First-principles data

## Sc3PdAg3O8 (C2/m)
AK13 results
calculated widest band gap in the vicinity of the Fermi level: 1.456 eV
calculated E_gap (HOMO-LUMO): 1.456 eV

## Hf5NbRu4 (P4/mmm)
HSE06 results
remark: doubtful: it includes the strain energy of another functional's geometry
formation energy per atom: -0.78 eV/atom

## Ni6InSn (P4/mmm), neutral V_Ni (next to 8 Ni and 4 Sn), 32-atom host supercell, chemical potentials taken from the elemental phases
PBEsol results
defect formation enthalpy ΔH_f: 1.07 eV

## Ba2SrTaO6 (C2/m)
r2SCAN results
formation energy per atom: -2.98 eV/atom

## ordered MoS0.5Te1.25Se0.25 (Pm)
PET-OMat-S (machine-learned potential) results
remark: doubtful: it includes the strain energy of another functional's geometry
formation energy per atom: -0.46 eV/atom

## MgAl4O7 (C2/c), neutral Mg vacancy, 48-atom cell, from the pure elements
TM results
remark: doubtful: it includes the strain energy of another functional's geometry
defect formation enthalpy ΔH_f: 9.92 eV

## Ca4Ga2Al (R-3m), (0001) surface, 16.7 Å film
WC results
calculated energy gap: 0.00 eV

## ilmenite cobalt metatitanate, (0001) surface plane, t_film = 13.8 Å
rigid-ion Morse (force field) results
surface energy σ: 0.98 J m-2

## ScZr2Rh4Zn (R-3m)
PET-MAD-S 1.6 (machine-learned potential) results
remark: without LO-TO splitting
highest phonon wavenumber at q = 0 (without LO–TO splitting): 262 1/cm

## SbVO4 (P21/c), (001) surface plane, t_film = 10.3 Å
HSE06 results
remark: not the ground state; doubtful
calculated energy gap: 0.97 eV

## ScTiCo2, (110) surface slab, approximately 8 Å thick, with Mg on the outermost Sc sites
HSE06 results
electron work function: 4.18 eV

## Sc6Ge2PS3 (P-1), Se substituting for S (site 1 of 2), 1 in 9
PBEsol results
average DOS within approximately ±0.4 eV of the Fermi level: 0.281 states/eV per atom

## InGa4Te7 (Pmn21), Cd substituting for Ga (site 2 of 2), 1 in 8
HSE06 results
remark: doubtful: the run may have ended in a false, metastable or unconverged electronic or spin state
substitution energy: -0.13 eV

## CeCuGe (P63/mmc)
HISS results
average DOS within approximately ±0.4 eV of the Fermi level: 0.170 states/eV per atom
near-E_F spin polarization: 30.09 %
maximum spin magnetic moment on a single atom: 1.001 μ_B
measured: ordered moment 1.11 μB (for Ce, 1.5 K, neutron powder diffraction)

## Fe7Ir (P4/mmm), In_Ir, site fraction 1/4
r2SCAN results
unit-cell edge length a: 4.119 Å
unit-cell parameter c: 5.811 Å
avg. dopant–NN distance (8 neighbors): 2.589 Å
relative change in volume per atom: 0.965 %

## HfSn4S9Se (Cm), 2D form, 1-layer
rVV10 results
calculated lowest direct bandgap: 0.785 eV